DFT results

crystal	space group	system	theory	remark	result	lab value
anatase TiO2	-	+3% biaxial strain in the (001) plane, other dimensions held	DFT (r2SCAN)	-	energy relative to the unstrained cell 30.22 meV/atom; mean in-plane stress, positive in tension 13.04 GPa	-
LaScO3	P63/mmc	-	MACE-MPA-0 (machine-learned potential)	-	volume 15.2 Å³/atom	LaScO3 (Pnma): volume = 13.31 Å³/atom (diffraction)
rhombohedral ZnCu	#166	-	DFT-PBEsol	-	lattice constant a 2.625 Å; lattice constant c 12.49 Å; density 8.617 g/cm³; mean distance to the nearest neighbour 2.575 Å; shortest distance from Cu to another atom 2.575 Å	ZnCu (zhanghengite, Pm-3m): density = 8.32 g/cm³ (calculated from X-ray cell)
tetragonal Ti4LaSr2NaO12	#111	-0.8% biaxial strain in the (001) plane	DFT-PBE	-	energy relative to the unstrained cell 1.563 meV/atom; mean in-plane stress, positive in tension -2.425 GPa	-
AgAlSeS	I212121	-	PET-OMat-S+D3(BJ) (machine-learned potential)	without LO-TO splitting	highest zone-center phonon 433 cm-1	-
TaVW2	Pmmm	on the lattice of TaTiW2	WC	-	density of states within about 0.2 eV of the Fermi level 0.953 states/eV per atom; mean Fermi velocity 4.802 10⁵ m/s	-
NaCl-type RbH	-	+1.5% biaxial strain in the (001) plane, other dimensions held	GW (G₀W₀@PBE)	-	computed smallest direct gap 5.132 eV	unstrained RbH (Fm-3m): band gap = 4.91 eV (powder, optical transmission)
hexagonal Ga2NCl	#187	-	DFT (LDA)	-	hole mass (harmonic mean over directions) 1.373 m_e	-
tetragonal AlInSb2	#122	+3% biaxial strain in the (001) plane	PET-MAD-S 1.6+D3(BJ) (machine-learned potential)	-	lowest optical phonon at the zone centre (negative if imaginary) 47.40 cm⁻¹	-
rhombohedral NiCo3Si8	#166	-3% biaxial strain in the (0001) plane	DFT-PBEsol	-	lattice constant a 3.649 Å; lattice constant c 37.87 Å; density 5.250 g/cm³; mean distance to the nearest neighbour 2.263 Å; shortest distance from Si to its first shell of neighbours 2.244 Å; longest distance from Si to its first shell of neighbours 2.670 Å	-
tetragonal SnHfO4	#115	-	AM05	doubtful: it includes the strain energy of another functional's geometry	formation energy -2.48 eV/atom	-
cubic PbCa3	#221	-1% biaxial strain in the (110) plane	DFT (r2SCAN)	-	volume 31.6 Å³/atom	-
trigonal Li3CsS2	#164	+1% biaxial strain in the (0001) plane	DFT (r2SCAN)	-	volume 32.4 Å³/atom	-
orthorhombic TiPN3	#38	-	DFT-PBEsol	-	computed band gap 0.53 eV	-
tetragonal PtNiPdFe	#123	+2.4% biaxial strain in the (001) plane	DFT (r2SCAN)	-	density of states within about 0.2 eV of the Fermi level 0.592 states/eV per atom; spin polarisation near the Fermi level -47.29 %; largest spin moment on one atom 3.339 μB	-
PtCoSi	F-43m	-	SevenNet-0 (machine-learned potential)	-	formation energy -0.49 eV/atom	-
trigonal PtIrO4	#164	-0.8% biaxial strain in the (0001) plane	WC	-	density of states within about 0.2 eV of the Fermi level 0.438 states/eV per atom	-
FeI2	-	sheet, +2% uniaxial strain along a shortest lattice vector, other dimensions held	DFT-PBEsol	-	density of states within about 0.2 eV of the Fermi level 1.157 states/eV per atom; spin polarisation near the Fermi level -98.67 %; largest spin moment on one atom 3.365 μB; energy relative to the unstrained cell 2.068 meV/atom; uniaxial stress, positive in tension 0.715 N/m	-
cubic HfSrO3	#221	-	DFT-PBEsol	-	density 7.536 g/cm³; mean distance to the nearest neighbour 2.223 Å; lattice constant a 4.106 Å; mean distance from the Hf site to its 6 nearest neighbours 2.053 Å	a = 4.08 Å (E2_1 (perovskite type)); HfSrO3 (orthorhombic perovskite, Pnma): density = 7.6 g/cm³
NbTiCN	P3m1	-	MACE-MPA-0 (machine-learned potential)	-	formation energy -0.81 eV/atom	-
YTiZr2	P3m1	-	DFT (r2SCAN)	-	density of states within about 0.4 eV of the Fermi level 1.159 states/eV per atom	-
trigonal CuCo2W	#156	-	DFT-PBEsol	-	volume 12.3 Å³/atom	-
monoclinic CdMg5O6	#12	-0.75% biaxial strain in the (001) plane	HSE06@PBE	-	computed smallest direct gap 4.627 eV	-
ZrSn2PtSe8	C2/m	-	DFT (r2SCAN)	-	computed smallest direct gap 0.451 eV	-